Computed values

ZnAg6Cl8 (zinc silver chloride) (Fm-3m); GFN1-xTB (tight binding); electron band mass 0.72 mₑ
Sc4Al3N7 (scandium aluminum nitride) (R-3m), +2% biaxial strain in the (0001) plane, other dimensions held; DFT-r2SCAN; electron band mass 0.39 mₑ
Al4TeSeS2, atomically thin sheet; DFT (LDA); electron band mass 0.41 mₑ
WMo3S8 (tungsten molybdenum sulfide) (P-6m2), +1.5% uniaxial strain along [11-20], other dimensions held; DFT (LDA) (remark: doubtful); electron band mass 0.63 mₑ
wurtzite ZnS; DFT-r2SCAN; electron band mass 0.20 mₑ [measured: electron mass = 0.28 m_e (experimental value quoted from Madelung's 1992 compilation)]
HgZnSn2O6 (mercury zinc tin oxide) (R3), +1.2% biaxial strain in the (0001) plane; DFT-PBE; electron band mass 0.12 mₑ
K2PbO3 (potassium lead oxide) (Cmcm); DFT-r2SCAN; electron band mass 0.49 mₑ
BaSrZrPbO6 (Pmmm), on the lattice of BaSrZrTiO6; DFT-PBE; electron band mass 0.32 mₑ
CsLuS2 (cesium lutetium sulfide) (R-3m); revTPSS; electron band mass 0.40 mₑ
Cs2NaBiF6 (cesium sodium bismuth fluoride) (Fm-3m); AM05; electron band mass 1.28 mₑ
Ba2WTeO8 (I-4); DFT-r2SCAN; electron band mass 0.96 mₑ
CaCN2 (R-3m), +4.5% shear strain between [0001] and [1-100]; DFT (LDA) (remark: doubtful); electron band mass 0.58 mₑ
BeCdZnSe3 (P3m1); AM05; electron band mass 0.12 mₑ
39R-SiC; r2SCAN+rVV10; electron band mass 0.47 mₑ [measured: SiC (phase not stated): electron mass = 0.6 m_e]
W4SeTe7 (P3m1); DFT-PBEsol (remark: doubtful); electron band mass 0.52 mₑ
ZrMo2O8, sheet, +1.6% uniaxial strain in its plane, at right angles to a shortest lattice vector; DFT-PBEsol; electron band mass 0.64 mₑ